With r2SCAN+D3(BJ)-ATM, we obtain for Rh1 Si2 Ti2 in P4/mbm an average DOS within approximately ±0.2 eV of the Fermi level of 0.493 states/eV per atom.
With PBEsol, we obtain for Al2 Cu1 in Pmmm an a of 2.655 angstrom, a unit-cell parameter b of 3.628 angstrom, a c-axis lattice parameter of 8.919 angstrom, a mass per unit volume of 4.542 g/cm3 and a mean NN distance of 2.644 angstrom. Measurements on Al2 Cu1 (θ, I4/mcm) find a density of 4.27 g/cm³.
With HSE06, we obtain for LiC2O2 in C2/m a theoretical band-gap energy of 3.74 eV.
Calculations on Cu1 Mg1 Y2 in Cmmm with HSE06 yield an average DOS within approximately ±0.4 eV of the Fermi level of 0.629 states/eV per atom.
Calculations on Sb2 Se2 Te1 in R-3m (at 6 GPa) with r2SCAN+D3(BJ) yield a lowest optical phonon frequency at Γ (imaginary shown as negative) of 67.08 1/cm.
With PBEsol, we obtain for ordered Cd0.5Zn0.5S0.25Te0.75 in Pm (constrained to the Hg2Zn2STe3 lattice) a lowest optical phonon frequency at Γ (imaginary shown as negative) of 22.81 1/cm.
Calculations on Ag1 In2 Zr1 in P4/mmm with HSE06 yield an E_form of -0.31 eV per atom.
Calculations on Au1 Ni3 Sn2 in P-3m1 with PBEsol yield a lowest optical phonon frequency at Γ (imaginary shown as negative) of 61.00 1/cm, a ρ_ph(300 K) in the ab plane of 12.02 μΩ-cm, a ρ_ph(300 K) along c of 19.00 μΩ-cm, an EPC constant λ of 0.328 and an electronic mean free path at T = 300 K of 8.082 nm.
With HSE06, we obtain for Al2 As4 B1 Ga1 in Pm an E_form of -0.34 eV per atom.
Calculations on ordered Hg0.4Zn0.6S0.2Se0.8 in R3m (biaxial ε_∥ = +1.2%, (11-20) plane) with Stillinger-Weber (force field) (remark: without LO-TO splitting) yield a highest-frequency Γ mode without LO–TO splitting of 403 1/cm.
With rev-vdW-DF2, we obtain for La1 Zn3 in Pmmn (remark: doubtful: it includes the strain energy of another functional's geometry) an E_form of -0.32 eV per atom.
With PET-OMAD-S (machine-learned potential), we obtain for Ge1 Sc3 Se2 in Immm an E_form of -1.50 eV per atom.
With vdW-DF3-opt1, we obtain for As1 Au1 Li2 in P6_3/mmc an average DOS within approximately ±0.2 eV of the Fermi level of 0.071 states/eV per atom.
Calculations on Al1 Ni2 Sr1 in R-3m with r2SCAN yield an intrinsic resistivity at 300 K of 13.6 μΩ-cm.
With MN15-L, we obtain for Cr3 Mo1 Nb2 in R-3m (biaxial ε_∥ = -1%, (0001) plane) a theoretical band-gap energy of 0.00 eV.
With PBEsol, we obtain for Ge5Si3C6 in Cm an E_form of 0.43 eV per atom.
With r2SCAN, we obtain for BaPbF6 (barium hexafluoroplumbate) in R-3m an a of 7.609 angstrom, a c-axis lattice parameter of 7.590 angstrom, a mass per unit volume of 6.003 g/cm3 and a mean NN distance of 2.163 angstrom. In experiments on it, a = 7.45, c = 7.53 Å (diffraction).
With PET-OMat-S (machine-learned potential), we obtain for In1 Mg2 Zr1 in P4/mmm a V/N of 21.6 Å³/atom.
With PET-MAD-S 1.6 (machine-learned potential), we obtain for LiTaIrAl in F-43m a bulk modulus B_0 of 186 GPa.
With HSE06, we obtain for CuHg2AlTe4 in Cm an E_form of -0.36 eV per atom.
Calculations on ordered In0.8Ga0.2N in Imm2 with PET-OMAD-S+D3(BJ) (machine-learned potential) (remark: without LO-TO splitting) yield a highest-frequency Γ mode without LO–TO splitting of 627 1/cm.
With PBEsol, we obtain for Au1 Ba2 P1 in R3m a V/N of 34.8 Å³/atom.
With r2SCAN, we obtain for Ca3VO4 in P2/c a V/N of 12.6 Å³/atom.
With PBEsol, we obtain for C1 Mo1 Ti1 in P31m a bulk modulus B_0 of 256 GPa.